Simulation summary

According to DFT (PBE), a (1 0 0)-oriented surface of Al$_{2}$Pd$_{2}$La (space group P4/nmm, tetragonal) (film thickness 8.8 Å) has a workfunction of 3.8 eV.
At the DFT (PBEsol) level, Pd$_{4}$CoFe (space group Cm, monoclinic) shows a theoretical density of 11.05 g/cm^3, an average nearest-neighbor distance ⟨d$_{NN}$⟩ of 2.586 angstrom, a cell parameter a of 10.04 angstrom, a length of lattice vector b of 2.707 angstrom, a unit-cell parameter c of 6.199 angstrom and a conventional unit-cell parameter β of 105.4 deg.
According to DFT-LDA, GeSSe (space group Pc, monoclinic) has a mean Ge–neighbor distance (4 nearest neighbors) of 2.293 angstrom.
As measured, InSe (R3m) has a band gap of 1.67 eV (nanostructure, 3 layers, 300 K, Photoluminescence). According to PBE+D3(BJ), an atomically thin sheet of 3R-indium monoselenide (3L) has a computed VBM–CBM gap of 0.8 eV.
At the r²SCAN+D3(BJ) level, a K-for-Sr substitution ($\mathrm{K_{Sr}}$) in strontium cerate (SrCeO$_{3}$) (space group P3m1, trigonal) (substituted fraction x = 1/6) (remark: doubtful) shows a net μ$_{spin}$ per cell of 0.126 μ_B and a max. atomic spin moment m$_{s}$ of 0.030 μ_B.
According to DFT (PBEsol), a (0 1 0)-oriented surface of SiGe$_{2}$N$_{4}$ (space group P2$_{1}$/m, monoclinic) (film thickness 6.0 Å) has an electron affinity of 4.9 eV.
At the DFT-LDA level, ordered ZrScIn$_{0.5}$Ga$_{0.5}$ (space group P-6m2, hexagonal) shows a ΔH$_{mix}$ relative to Sc$_{4}$InGa (P-6m2) and Zr$_{4}$InGa (P-6m2) of 88.84 meV per atom.
At the r2SCAN meta-GGA level, neutral antisite Ga on the In sublattice ($\mathrm{Ga_{In}}$) in GaInBAs$_{3}$ (space group P3m1, trigonal) (24-atom supercell, referenced to the pure elements) shows an E$_{f}$ of -0.6 eV.
At the DFT-LDA level, a (11-20)-oriented surface of ordered In$_{0.5}$Al$_{0.5}$P$_{0.5}$Sb$_{0.5}$ (space group R3m, rhombohedral) (film thickness 4.2 Å) shows a computed VBM–CBM gap of 1.6 eV.
At the DFT-LDA level, the (110) surface of Sc2BC2 (space group I4/mmm) (4.7 Å film) (remark: doubtful: it includes the strain energy of another functional's geometry) shows a surface formation energy of 1.5 J m⁻².
At the MACE-MPA-0 (machine-learned potential) level, Zr$_{3}$C$_{2}$N (space group P6$_{3}$22, hexagonal) shows a bulk modulus B$_{0}$ of 224 GPa.
At the DFT (PBEsol) level, a (1 1 0)-oriented surface of sphalerite-type cadmium telluride (film thickness 4.6 Å) shows an average nearest-neighbor distance ⟨d$_{NN}$⟩ of 2.730 angstrom, a vertical distance between the film's topmost and bottommost nuclei of 2.808 angstrom and a minimum nearest-neighbour distance of 2.730 angstrom.
At the DFT (PBEsol) level, the neutral Cd vacancy ($\mathrm{V_{Cd}}$) in ordered Cd$_{0.5}$Hg$_{0.5}$Te (space group P3m1, trigonal) (36-atom supercell, referenced to the pure elements) shows an E$_{f}$ of 2.1 eV.
Experiment gives NaCl (Fm-3m) a volume of 21.99 Å³/atom (293 K, diffraction). According to DFT (PBEsol), rock-salt sodium chloride has a volume of 22 Å³/atom.
Experiment gives Bi2Te3 (R-3m) an electron affinity of 5.2 eV. According to DFT (PBE), a sheet of Bi2Te3 (space group R-3m) (1 layer) has an electron affinity of 4.3 eV.
At the DFT (PBE) level, the (110) surface of zinc-blende CdSe (space group F-43m) (6.4 Å film) (remark: doubtful: it includes the strain energy of another functional's geometry) shows a surface formation energy of 0.3 J m⁻².